DFT results

PET-MAD-S 1.6+D3(BJ) (machine-learned potential) run on Al2 Br6 Ra1 (R3), on the lattice of RaGa2Br6 (remark: without LO-TO splitting) finished: highest Γ-point phonon frequency = 452 cm^-1
HSE06 hybrid DFT run on Al4 N1 P3 (Pm-3m) finished: mean atomic volume = 14.2 Å³/atom
r2SCAN+rVV10 run on Ga2 Li1 Pt1 (Fm-3m), on the lattice of LiPtAl2 finished: DOS within ~0.2 eV of EF = 0.226 states/eV per atom, average vF = 10.88 10⁵ m/s
HSE06 hybrid DFT run on Be1 Te3 Zn2 (P3m1), at 0.5 GPa (remark: without LO-TO splitting) finished: highest Γ-point phonon frequency = 477 cm^-1
GGA-PBEsol run on K2FCl (R-3m) (remark: without LO-TO splitting) finished: highest Γ-point phonon frequency = 198 cm^-1
evGW0@r2SCAN run on ordered PbS0.4Se0.6 (I4/mmm), +3% biaxial strain in the (001) plane finished: theoretical minimum vertical band gap = 0.800 eV
HISS run on C49-titanium disilicide, +2% biaxial strain in the (100) plane finished: mean atomic volume = 14.2 Å³/atom [measured: unstrained TiSi2 (Fddd): volume = 14.14 Å³/atom (diffraction)]
rVV10 run on As1 Pb1 Te2 Zr2 (P-4m2) finished: DOS within ~0.2 eV of EF = 0.448 states/eV per atom, G_VRH = 34.11 GPa, E_Hill = 89.43 GPa, C11 = 109.9 GPa, C12 = 78.40 GPa, C13 = 48.20 GPa
rev-vdW-DF2 run on Nb2 Ru3 Sc1 (P4/mmm), on the lattice of YNb2Ru3 finished: DOS within ~0.2 eV of EF = 0.868 states/eV per atom
GGA-PBEsol run on Sr3Sc2O6 (I4/mmm) finished: electron effective mass m* = 1.31 mₑ
PBEsol+D3(BJ) run on CdGa2O4 (cadmium gallate) (Imma) (remark: doubtful: it includes the strain energy of another functional's geometry) finished: E_form = -1.78 eV per atom [measured: CdGa2O4 (cubic): formation enthalpy = -1355.6 kJ/mol, or -2.0071 eV/atom (298 K)]
GGA-PBEsol run on CdHg3SSeTe2 (Cm) finished: E_form = -0.23 eV per atom
rMS-RPBEl run on Ca2 Li1 O1 P1 (P4/mmm) finished: E_form = -1.68 eV per atom
rVV10 run on Ge1 Sb2 Se5 Sn1 (R3m) finished: lowest Γ-point phonon frequency excluding acoustic modes (imaginary reported as negative) = 24.08 cm^-1
GGA-PBEsol run on Au5 Cu1 (P-3m1) finished: ab-plane electron-phonon resistivity at 300 K = 2.695 micro-ohm cm, phonon-limited resistivity along the c axis at 300 K = 3.391 micro-ohm cm, EPC constant λ = 0.183, electron MFP at 300 K = 30.73 nm
r2SCAN meta-GGA run on Mo1 Nb2 S8 Zr1 (P3m1) finished: theoretical Eg = 0.00 eV